With DFT (r2SCAN), we obtain for SrPd2As2 [I4/mmm] a cell volume per atom of 19.9 Å^3/atom.
Calculations on FeGaAl [Pmmm] with DFT (r2SCAN) yield a ΔH_f of -0.17 eV/atom.
Calculations on YTa3O9 [P2_1/m] (temperature: 300, mass of: Y, mass: 10.0) with Boltzmann equation in r²SCAN, with Y's mass set to 10 yield a relative coherence contribution to the lattice thermal conductivity at 300 K (BTE, r2SCAN, one element's mass changed) of 7.70 %, a relative weight of four-phonon processes in the scattering of heat-conducting phonons at 300 K after changing the mass of one atomic species (r2SCAN Boltzmann transport) of 6.6 %, a phonon mean free path at 50% cumulative lattice thermal conductivity at 300 K (BTE, r2SCAN, one element's mass changed) of 24.6 nm, a r2SCAN phonon thermal conductivity in the a direction at 300 K from Boltzmann transport theory with one element's mass artificially altered of 4.69 W/mK, a κ_L along b at 300 K (r2SCAN, phonon BTE, modified mass for one element) of 11.35 W/mK and a c-axis lattice thermal conductivity at 300 K from the Boltzmann transport equation in r2SCAN with the atomic mass of one element altered of 5.79 W/mK.
Calculations on AgCuCdSiTe4 [I-4] with DFT (r2SCAN) yield a cell volume per atom of 29.7 Å^3/atom.
Calculations on Na3Cd11 [Immm] (wavelength: 950, thickness: 10) with r²SCAN+rVV10, from the optical spectrum yield an intraband plasma frequency of 5.27 eV.
Calculations on Bi2MgMnO6 [C2/c] with r²SCAN+U yield a shear modulus μ of 73 GPa and an E-modulus of 183 GPa.
With hybrid DFT (HSE06), we obtain for RbCu2TaS4 [Ama2] a ΔH_f of -1.01 eV/atom.
Calculations on the (111) face of Tl3AsSe3 [Cm] with r²SCAN+rVV10 yield a specific surface energy of 0.21 J m-2.
With Boltzmann equation in r²SCAN, we obtain for Cu2ZnGeTeS3 [Cm] a Wigner coherence term as a fraction of the total lattice thermal conductivity at 300 K (r2SCAN, Boltzmann transport) of 1.76 %, a ratio of maximum to minimum directional lattice thermal conductivity at 300 K from the Boltzmann transport equation with the r2SCAN functional of 1.25, a smallest principal value of the lattice thermal conductivity tensor at 300 K from the Boltzmann transport equation with r²SCAN of 5.88 W/mK, a r2SCAN average phonon linewidth-to-frequency ratio at 300 K of 2.8 % and an average κ_L at 300 K (BTE, r2SCAN) of 6.52 W/mK.
With r²SCANh, we obtain for Hf3TiSn4O12 [Pm] a cell volume per atom of 13.9 Å^3/atom.
With DFT (r2SCAN), we obtain for Bi3O5 [C2/m] a density ρ of 9.04 g/cc, an energy above the lowest-energy combination of other phases of 70 meV atom⁻¹, an E_coh of 3.76 eV/atom and an electronic density of states at the Fermi level N(E_F) of 0.10 per eV per atom.
Calculations on Na3BP2 [P21/c] with r²SCAN's bands fitted to HSE06's (with spin-orbit coupling) yield an input bandgap (HSE06+SOC) of 2.63 eV.
Calculations on V2P [Pnma] with DFT (LDA) yield a TDDFT reflectance at 58.4 nm of 34.5 %, a TDDFT reflectance at 30.4 nm of 0.54 %, an attenuation length at a wavelength of 58.4 nm from time-dependent DFT of 9.7 nm and an attenuation length at a wavelength of 30.4 nm from time-dependent DFT of 16.9 nm.
With r²SCAN, from the Fermi surface, we obtain for Bi3Se2S2 [C2/m] an average unscreened plasma frequency of 3.03 eV.
Calculations on HfZr4N4 [C2/m] with DFT (r2SCAN) yield a ΔH_f of -1.74 eV/atom.
With DFT (r2SCAN), we obtain for the (010) face of wurtzstannite Cu2HgGeS4 an E_vac − E_VBM of 5.24 eV.
Calculations on CaTiO3 [R-3] with hybrid DFT (HSE06) yield a ΔH_f of -3.24 eV/atom. Measurements on CaTiO3 (Pnma) find a formation enthalpy of -1660.6 kJ/mol, or -3.4422 eV/atom (298 K).
Calculations on Mg5CdO6 [P-3m1] (temperature: 900, bands: hse06, carriers: electrons, doping: 19) with AMSET without the carriers' screening of phonons (r²SCAN's bands fitted to HSE06's, with spin-orbit coupling) yield an AMSET-calculated electron mobility μ_e at 900 K of 4 cm2/V·s, an electron mobility μ_e at 900 K along the second-highest-mobility axis (AMSET) of 5 cm2/V·s, a POP share of the total electron scattering rate at 900 K (pure crystal) of 97 %, an inverse electron lifetime due to polar phonons in the impurity-free crystal at 900 K of 590.3 per ps, a μ_e (n = 10¹⁹ cm⁻³, 900 K, AMSET) of 4 cm2/V·s and a σ (AMSET, n_e = 10¹⁹ cm⁻³, T = 900 K) of 6 S/cm.
Calculations on pseudobrookite CoTi2O5 with DFT (PBEsol) yield a shear modulus μ of 60 GPa and an E-modulus of 162 GPa.
With DFT (r2SCAN), we obtain for the (1-10) surface of Hf3ZrO [P-1] a specific surface energy of 2.15 J m-2.
Calculations on GaAl7O12 [R-3] with DFT (r2SCAN) yield a κ_L along a at 300 K (BTE, r2SCAN) of 18.55 W/mK, a b-axis lattice thermal conductivity at 300 K from the Boltzmann transport equation with r2SCAN of 18.55 W/mK, a lattice contribution to the c-axis thermal conductivity at 300 K from Boltzmann transport theory at the r2SCAN level of 20.52 W/mK, a Λ_50 at 300 K (phonon BTE, r2SCAN) of 97.3 nm, a Tr(κ_L)/3 of the isotopically pure material at 300 K (BTE, r2SCAN functional) of 19.28 W/mK and a 4-phonon to total scattering rate ratio for heat-carrying modes (phonon BTE, r2SCAN, 300 K) of 2.2 %.
Calculations on HoPO4 [I41/amd] with r²SCAN+rVV10 yield a ΔH_f of -3.38 eV/atom. As measured, HoPO4 (I41/amd) has a formation enthalpy of -1972 kJ/mol (powder, 298.15 K, oxide-melt solution calorimetry).
With Boltzmann equation in r²SCAN, we obtain for RbCuPdSe5 [P2_1/m] a Wigner coherence term as a fraction of the total lattice thermal conductivity at 300 K (r2SCAN, Boltzmann transport) of 12.27 %, a ratio of maximum to minimum directional lattice thermal conductivity at 300 K from the Boltzmann transport equation with the r2SCAN functional of 2.58, a lattice thermal conductivity along the least conductive direction at 300 K (r2SCAN) of 0.509 W/mK, a mean ratio of phonon line width to phonon frequency at 300 K (DFT-BTE, r2SCAN) of 2.63 % and an average κ_L at 300 K (BTE, r2SCAN) of 0.98 W/mK.
With strained cells' stresses (r²SCAN+rVV10), we obtain for Ag2ZnSiTe4 [I-4] a longitudinal elastic stiffness given to AMSET of 73 GPa.